{"compound": "calcium magnesium orthosilicate olivine", "experiment": "bulk modulus 113 GPa (monticellite, single crystal, pressure derivative assumed 4, static compression XRD)", "method": "AM05", "K0 [GPa]": 103}
{"compound": "stibnite antimony trisulfide", "space_group": "Pnma", "experiment": "bulk modulus 26.9 GPa (pressure-volume equation of state)", "method": "OFR2, Reuss's bound, as under hydrostatic pressure", "K0 [GPa]": 21}
{"compound": "tetragonal zircon BiVO4", "space_group": "I41/amd", "experiment": "BiVO4 (C2/c): bulk modulus 150 GPa", "method": "MS2", "K0 [GPa]": 122}
{"compound": "hausmannite (manganese(II,III) oxide)", "experiment": "bulk modulus 137 GPa (hausmannite, powder, isothermal, K' assumed 4, diamond anvil cell XRD)", "method": "rVV10, Reuss's bound, as under hydrostatic pressure", "K0 [GPa]": 123}